1. Fe2Ni9As (P4/mmm, No. 123): MACE-MPA-0 (machine-learned potential) formation energy -0.10 eV per atom
2. SrNiSb2O6 (R3, No. 146), with the lattice vectors of SrPdSb2O6: r2SCANh magnetic moment 0.20 μB per atom
3. W3Co2Al3 (P-62m, No. 189): DFT (r2SCAN) elastic constant C33 431.2 GPa, elastic constant C44 95.59 GPa, Poisson's ratio (Hill average) 0.350, longitudinal speed of sound in a polycrystal 5.239 km/s, transverse speed of sound in a polycrystal 2.516 km/s, elastic Debye temperature 347.3 K
4. C10H10Br4N2Pt (C2/m, No. 12): HSE06+D3(BJ) volume 12.4 Å³ per atom
5. BiOCl, sheet: HSE06@PBE calculated band gap 3.74 eV
6. niobium(IV) selenide (P63/mmc, No. 194), (0001) in-plane biaxial strain of -3%: GFN1-xTB (tight binding) calculated band gap 0.00 eV; vs observed: unstrained NbSe2 (P-6m2): band gap 0 eV (a metal, no gap)
7. Ga5N3P2 (R3m, No. 160): r2SCAN-L density of states within about 0.2 eV of the Fermi level 0.045 states/eV per atom
8. wurtzite zinc(II) sulfide (P63mc, No. 186), (11-20) in-plane biaxial strain of +3%: GW (G0W0@LDA) calculated smallest direct gap 3.038 eV; vs observed: unstrained ZnS (2H, P63mc): band gap 3.91 eV (2 K, gap at Gamma)
9. Au2Ga (Fm-3m): DFT (PBEsol) bulk modulus 121 GPa
10. Sr2LuInTe4 (P2/m, No. 10): HSE12s calculated band gap 0.27 eV
11. MgCd5Se3Te3 (Pm, No. 6): r2SCAN-L formation energy -0.70 eV per atom
12. Hf3TeS5 (P31m, No. 157): rev-vdW-DF2 lowest optical phonon at the zone centre (negative if imaginary) 56.47 cm⁻¹
13. Mg2Pb3S4Se (Imm2, No. 44): hybrid DFT (HSE06) volume 30.7 Å³ per atom
14. SrTlO6I (P312, No. 149): DD-r2SCANH calculated smallest direct gap 4.615 eV
15. C8H20AsLiO4 (C2/c), at 12 GPa: rVV10 lowest optical phonon at the zone centre (negative if imaginary) 40.64 cm⁻¹
16. Rb3VSeTe3 (R3m), on the lattice of Rb3NbSeTe3: DFT (r2SCAN) mean distance to the nearest neighbour 2.775 Å, mean distance from the V site to its 4 nearest neighbours 2.459 Å
17. TaPd7 (I4/mmm, No. 139), ε_biax = +3% in the (110) plane, all other strains zero: DFT (r2SCAN) (remark: doubtful) energy relative to the unstrained cell 34.91 meV/atom
18. TiWAl10 (P312, No. 149), (0001) in-plane biaxial strain of +1.5%: SCAN+rVV10 (remark: doubtful) magnetic moment 0.11 μB per atom
19. Bi2RuNiO6 (P4/mmm): MACE-MPA-0 (machine-learned potential) (remark: without LO-TO splitting) highest zone-center phonon 707 cm⁻¹
20. C7H5NO5 (P-1), -1.6% biaxial strain in the (100) plane: rVV10 electron effective mass 3.24 electron masses
21. Pt2Te2Se3S5 (P1, No. 1): rVV10 volume 23.8 Å³ per atom
22. Xe (Im-3m): MGGAC electron effective mass 0.48 electron masses
23. CuAl6 (C2/m, No. 12), 10 GPa: SCAN+rVV10 density of states within about 0.2 eV of the Fermi level 0.301 states/eV per atom
24. TaRuFeIn (F-43m, No. 216): LAK volume 15.7 Å³ per atom
25. C7H6N2 (P21, No. 4), 2 GPa: SCAN+rVV10 electron effective mass 2.59 electron masses
26. half-Heusler TbPtSb: BEEF-vdW volume 25.0 Å³ per atom
27. La12NiAuIn4 (P-62m): DFT (r2SCAN) volume 31.7 Å³ per atom
28. W2CoAg (Pmm2, No. 25), 4 GPa: PBEsol+DMFT largest lasting moment of a d shell in the paramagnet 0.233 μB, largest instantaneous moment of a d shell 1.509 μB, mass enhancement of the quasiparticles 1.206
29. BiSbAs2 (R3m): PET-OMat-S (machine-learned potential) (remark: doubtful: it includes the strain energy of another functional's geometry) formation energy 0.03 eV per atom
30. ScZrNi4Al2 (P-6m2, No. 187): hybrid DFT (HSE06) volume 14.4 Å³ per atom
31. Sc6WO12 (R-3), +1.2% biaxial strain in the (0001) plane: DSH calculated band gap 5.46 eV
32. Heusler TaCo2Al, (001) in-plane biaxial strain of -0.5%: EAM (force field) volume 13.7 Å³ per atom